Formula & Symmetry & Case & Functional & Remark & Result & expt. \\
\hline
MnP-type PdSi & Pnma & - & DFT (PBEsol) & - & density of states within about 0.2 eV of the Fermi level 0.278 states/eV per atom & - \\
α-Si3N4 & P31c & +0.5% biaxial strain in the (0001) plane & GFN1-xTB (tight binding) & - & hole mass (harmonic mean over directions) 2.394 m_e & - \\
AlB2-type ZrB$_{2}$ & P6/mmm & -3.6% biaxial strain in the (0001) plane & PET-MAD-S 1.6 (machine-learned potential) & - & lowest optical phonon at the zone centre (negative if imaginary) 445.6 cm⁻¹ & - \\
hexagonal Nb$_{3}$AlC$_{2}$ & P6$_{3}$/mmc & -1.5% uniaxial strain along [0001] & DFT (PBEsol) & - & density of states within about 0.4 eV of the Fermi level 0.304 states/eV per atom; energy relative to the unstrained cell 2.587 meV/atom; uniaxial stress, positive in tension -4.332 GPa & - \\
orthorhombic Sn$_{2}$NF & Pmn2$_{1}$ & -3% uniaxial strain along [100] & rev-vdW-DF2 & doubtful: the gap is so narrow that the bands may be inverted & hole mass (harmonic mean over directions) 0.364 m_e & - \\
tetragonal Ni$_{2}$Ag$_{3}$Al$_{3}$ & P4mm & on the lattice of Ni2Cu3Al3 & WC & - & density of states within about 0.2 eV of the Fermi level 0.307 states/eV per atom & - \\
tetragonal WGe$_{2}$ & I4/mmm & -0.5% biaxial strain in the (100) plane & DFT (PBE) & - & density of states within about 0.2 eV of the Fermi level 0.287 states/eV per atom; mean Fermi velocity 4.585 10⁵ m/s; energy relative to the unstrained cell 0.879 meV/atom; mean in-plane stress, positive in tension -1.818 GPa & - \\
tetragonal RuNi$_{6}$Al & P4/mmm & +0.8% uniaxial strain along [110] & SevenNet-0 (machine-learned potential) & - & energy relative to the unstrained cell 0.283 meV/atom; uniaxial stress, positive in tension 1.009 GPa & - \\
hexagonal Mg2Ni & P6222 & at 10 GPa & SevenNet-0 (machine-learned potential) & - & volume 15 Å³ per atom & Mg2Ni (P6222) at ambient pressure: volume 17.25 Å³/atom (diffraction) \\
ZrTiSn$_{2}$S$_{8}$ & - & 2D sheet, +3% biaxial strain in its plane & HSEsol & - & calculated band gap 1.7 eV & - \\
orthorhombic MgZnSn$_{4}$O$_{10}$ & Amm2 & - & DFT (PBEsol) & doubtful & hole mass (harmonic mean over directions) 1.594 m_e & - \\
orthorhombic B$_{4}$N$_{3}$P & Pmm2 & - & DFT (PBEsol) & - & lattice constant a 2.714 Å; lattice constant b 5.508 Å; lattice constant c 3.846 Å; density 3.357 g/cm³; mean distance to the nearest neighbour 1.628 Å; shortest distance from N to its first shell of neighbours 1.567 Å & - \\
Fe2PdCu & P3m1 & - & PET-OMat-S (machine-learned potential) & - & lowest optical phonon at the zone centre (negative if imaginary) -83.20 cm⁻¹ & - \\
orthorhombic Co$_{3}$Ir & Pmm2 & +1% biaxial strain in the (001) plane & DFT (PBE) & - & volume 12 Å³ per atom & - \\
monoclinic Sc$_{4}$AlN$_{5}$ & C2/m & -1.5% biaxial strain in the (010) plane & DFT (PBE) & - & energy relative to the unstrained cell 7.589 meV/atom; mean in-plane stress, positive in tension -7.326 GPa & - \\
trigonal CrMnSeTe & P3m1 & - & DFT-LDA & doubtful: the run may have ended in a false, metastable or unconverged electronic or spin state & density of states within about 0.2 eV of the Fermi level 1.127 states/eV per atom; mean Fermi velocity 1.955 10⁵ m/s & - \\
monoclinic CuAlSb$_{4}$O$_{12}$ & P2/m & - & DFT (PBE) & - & volume 12 Å³ per atom & - \\
palmierite-type Ba$_{3}$Nb$_{2}$O$_{8}$ & R$\bar{3}$m & +1.5% uniaxial strain along [1-100] & DFT (PBE) & - & energy relative to the unstrained cell 0.671 meV/atom; uniaxial stress, positive in tension 0.881 GPa & - \\
rhombohedral Cs$_{4}$HfZrI$_{12}$ & R$\bar{3}$m & +1% biaxial strain in the (10-10) plane & PET-OMat-S (machine-learned potential) & - & energy relative to the unstrained cell 0.423 meV/atom; mean in-plane stress, positive in tension 0.135 GPa & - \\
monoclinic La$_{2}$NiAlO$_{6}$ & C2/m & - & optB88-vdW & doubtful: the gap is so narrow that the bands may be inverted & hole mass (harmonic mean over directions) 2.433 m_e & - \\
t-ZrO$_{2}$ & - & +1.2% uniaxial strain along [001] & PBE+SOC & - & calculated band gap 4.1 eV & unstrained ZrO2 (tetragonal, P42/nmc): band gap 5.8 eV \\
rhombohedral GdNi$_{7}$Au$_{2}$Ag$_{2}$ & R$\bar{3}$m & - & PBE+U & - & largest spin moment on one atom 6.910 μB & - \\
tetragonal W$_{7}$Mo & P$\bar{4}$m2 & +2% uniaxial strain along [110], other dimensions held & DFT (PBEsol) & doubtful & density of states within about 0.2 eV of the Fermi level 0.394 states/eV per atom & - \\
orthorhombic KAuS & Cmcm & - & PBEsol0 & - & calculated smallest direct gap 3.535 eV & - \\